PET-OMat-S (machine-learned potential) gives Mg<sub>2</sub>InSc<sub>3</sub>Cu<sub>6</sub> (space group No. 71) a volume per atom of 16.4 Å³ per atom.
MACE-MPA-0 (machine-learned potential) predicts that BAl<sub>4</sub>As<sub>5</sub> (space group No. 82) has a volume per atom of 21.3 Å³ per atom.
GGA-PBEsol gives Ti2N (space group P-31m) a bulk modulus B of 215 GPa.
r²SCAN gives MgNbCuNi (space group No. 216) a bulk resistivity at room temperature of 51.1 μΩ cm.
HSE06 predicts that CuAuAg<sub>4</sub> (space group No. 12) has a bulk modulus B of 101 GPa.
r²SCAN+D3(BJ)-ATM predicts that Cs<sub>2</sub>Rb<sub>2</sub>BeAsP (space group No. 160) ((0001) plane strained biaxially by +1.5%) (remark: without LO-TO splitting) has a highest-frequency Γ mode without LO–TO splitting of 834 1/cm.
LDA predicts that Ti<sub>3</sub>PdAg<sub>2</sub> (space group No. 123) has a density of electronic states g(E) within roughly 0.2 eV on either side of the Fermi level of 1.372 states/eV per atom and a maximum local spin moment of 0.000 Bohr magnetons.
LDA gives Ca4Ga6O13 (space group I-43m) an electron effective mass m* of 0.41 m_0.
r²SCAN gives Sc<sub>3</sub>WRu<sub>4</sub> (space group No. 123) a density of electronic states g(E) within roughly 0.2 eV on either side of the Fermi level of 0.402 states/eV per atom.
LAK gives In<sub>2</sub>Al<sub>2</sub>NSb<sub>3</sub> (space group No. 156) (remark: doubtful: it includes the strain energy of another functional's geometry) an enthalpy of formation of 0.01 eV/atom.
GGA-PBEsol predicts that AuInAg2 (space group P4/mmm) has a bulk modulus B of 104 GPa.
WC predicts that Ti<sub>3</sub>W<sub>5</sub> (space group No. 5) has a calculated band gap E<sub>g</sub> of 0.00 eV.
GGA-PBEsol gives Sr<sub>2</sub>LaTaO<sub>6</sub> (space group No. 148) (lattice parameters set to Ca<sub>2</sub>LaTaO<sub>6</sub> values) (remark: without LO-TO splitting) a highest-frequency Γ mode without LO–TO splitting of 813 1/cm.
PBEsol+D3(BJ) predicts that CaZnGa<sub>4</sub>O<sub>8</sub> (space group No. 216) has an electron effective mass m* of 0.24 m_0.
HSE06 predicts that tetragonal AuMn3N (space group P-4m2, tetragonal) has a volume per atom of 14.0 Å³ per atom.
r²SCAN predicts that AgAl<sub>3</sub> (space group No. 13) has a density of electronic states g(E) within roughly 0.2 eV on either side of the Fermi level of 0.320 states/eV per atom.
HSE06 predicts that tetragonal ZnLi2GeS4 (space group I-42m, tetragonal) has a volume per atom of 19.8 Å³ per atom. In the lab, ZnLi2GeS4 (Pc) shows a volume of 19.84 Å³/atom (296 K, diffraction).
AM05 predicts that Ga<sub>5</sub>As<sub>2</sub>Sb<sub>3</sub> (space group No. 160) (remark: doubtful: it includes the strain energy of another functional's geometry) has an enthalpy of formation of -0.18 eV/atom.
GGA-PBEsol gives Y<sub>2</sub>Ru<sub>3</sub>Ni (space group No. 166) (lattice parameters set to Sc<sub>2</sub>Ru<sub>3</sub>Ni values) a bulk resistivity at room temperature of 26.3 μΩ cm.
r²SCAN predicts that L12 TiCo3 (space group Pm-3m) (+2.4% biaxial strain in the (110) plane) (remark: doubtful) has a density of electronic states g(E) within roughly 0.2 eV on either side of the Fermi level of 0.813 states/eV per atom, a ⟨v<sub>F</sub>⟩ of 2.748 10⁵ m/s, a DOS spin polarization near E<sub>F</sub> of -92.70 %, a maximum local spin moment of 1.377 Bohr magnetons, a strain energy of 15.01 meV atom⁻¹ and a mean in-plane normal stress in the tension-positive convention of 8.356 GPa.
B3PW91 gives LaTaN<sub>2</sub>O (space group No. 42) a calculated band gap E<sub>g</sub> of 2.20 eV. When LaTaN2O (phase not stated) is measured, the optical gap is 2.0 eV (powder, diffuse reflectance onset).
SG4 predicts that NaAg<sub>3</sub>Br<sub>3</sub>I (space group No. 123) (remark: doubtful: the cell and its end members may not have kept one structure) has a mixing energy relative to Na<sub>4</sub>Br<sub>3</sub>I and Ag<sub>4</sub>Br<sub>3</sub>I in the Pm-3m structure of 16.96 meV atom⁻¹.
HISS predicts that MgSc3Pt2 (space group P4/mmm) has a calculated band gap E<sub>g</sub> of 0.00 eV.
CAM-B3LYP predicts that PbSnSSe (space group No. 160) (at 1 GPa) (remark: doubtful: it relaxed to a cell whose proportions differ from the given one's by over 8%) has a volume per atom of 28.5 Å³ per atom.